Calculated properties

Task: estimate the GGA-PBEsol result for AuTe2I (space group Pmma).
Answer: lattice parameter along the a axis 12.38 Å, b-axis lattice constant 4.074 Å, c-axis length 4.736 Å, calculated density 8.048 g/cm^3, mean distance to the closest neighbouring atom 2.848 Å and Te–neighbour distance averaged over the 3 closest atoms 2.731 Å
Measurements on it find a = 12.579, b = 4.056, c = 4.741 Å (diffraction, on the paper's own axes).

Task: estimate the GGA-PBEsol result for tin at the arsenic position in ordered AlAs0.5Sb0.5 (space group P-4m2) (substituted fraction x = 1/8).
Answer: lattice parameter along the a axis 4.212 Å, c-axis length 5.955 Å, average bond length at the dopant site (4 nearest neighbors) 2.642 Å and relative change in volume per atom 1.546 %

Q: What does GGA-PBE give for Cd2Zn5O7 (space group R3m)?
A: The lattice parameter along the a axis is 3.343 Å and the c-axis length is 58.54 Å.

Task: estimate the GGA-PBEsol result for arsenic at the sulfur position in a sheet of GaS (substituted fraction x = 1/18).
Answer: lattice parameter along the a axis 3.616 Å, thickness d from the bottommost to the topmost atom 4.677 Å, average bond length at the dopant site (3 nearest neighbors) 2.395 Å and relative change in area per atom 1.607 %

Task: estimate the GGA-PBE result for In3Ga3As2Sb4 (space group Cm).
Answer: lattice parameter along the a axis 14.64 Å, b-axis lattice constant 4.436 Å, c-axis length 12.59 Å, calculated density 5.336 g/cm^3, mean distance to the closest neighbouring atom 2.642 Å and angle between the a and c axes of the conventional cell 115.0 °

Q: What does r2SCAN+D3(BJ) give for bromine at the selenium position in SnWS3Se (space group P3m1) (substituted fraction x = 1/4)?
A: The lattice parameter along the a axis is 3.418 Å, the c-axis length is 12.40 Å, the average bond length at the dopant site (3 nearest neighbors) is 2.638 Å and the relative change in volume per atom is 0.872 %.

Q: What does LDA give for Rb3TaO8 (space group I-42m)?
A: The lattice parameter along the a axis is 6.927 Å, the c-axis length is 7.654 Å, the calculated density is 5.112 g/cm^3, the mean distance to the closest neighbouring atom is 1.827 Å and the Rb–neighbour distance averaged over the 8 closest atoms is 2.852 Å.
As measured, Rb3TaO8 (I-42m) has a = 7.062 Å (single crystal, 293 K, single-crystal X-ray diffraction).

Task: estimate the GGA-PBEsol result for B2 AlPt.
Answer: lattice parameter along the a axis 3.060 Å, calculated density 12.87 g/cm^3, mean distance to the closest neighbouring atom 2.650 Å and minimum interatomic distance 2.650 Å
Measurements on AlPt (P213) find a density of 12.8 g/cm³ (X-ray).

Q: What does GGA-PBEsol give for mercury at the indium position in Sc3InGa2N6 (space group Cm) (substituted fraction x = 1/4)?
A: The lattice parameter along the a axis is 16.18 Å, the b-axis lattice constant is 3.157 Å, the c-axis length is 5.416 Å, the average bond length at the dopant site (6 nearest neighbors) is 2.370 Å and the relative change in volume per atom is 0.517 %.

Task: estimate the LDA result for TaMo4 (space group I4/m).
Answer: lattice parameter along the a axis 7.027 Å and c-axis length 3.140 Å

Q: What does GGA-PBE give for Al2GaP3 (space group P3m1)?
A: The lattice parameter along the a axis is 3.894 Å and the c-axis length is 9.532 Å.

Q: What does r2SCAN+D3(BJ) give for P substituting for S (site 3 of 3) in HfTi4S3Se7 (space group P3m1) (16.7% P)?
A: The lattice parameter along the a axis is 3.546 Å, the c-axis length is 29.62 Å, the average bond length at the dopant site (3 nearest neighbors) is 2.463 Å and the relative change in volume per atom is -0.655 %.

Task: estimate the GGA-PBEsol result for Lu3InN4 (space group C2/m).
Answer: lattice parameter along the a axis 10.97 Å, b-axis lattice constant 3.334 Å and c-axis length 5.756 Å

Task: estimate the GGA-PBEsol result for Ga2Al3P4As (space group R3m).
Answer: lattice parameter along the a axis 3.890 Å, c-axis length 47.63 Å, calculated density 3.345 g/cm^3, mean distance to the closest neighbouring atom 2.370 Å and minimum interatomic distance 2.356 Å

Task: estimate the r2SCAN+rVV10 result for arsenic at the selenium position (site 3 of 4) in Sn3PtSe8 (space group P-3m1) (doped with 12.5% arsenic).
Answer: lattice parameter along the a axis 3.811 Å

Q: What does GGA-PBEsol give for ordered W0.5Mo0.5N (space group P3m1)?
A: The lattice parameter along the a axis is 5.677 Å and the c-axis length is 5.675 Å.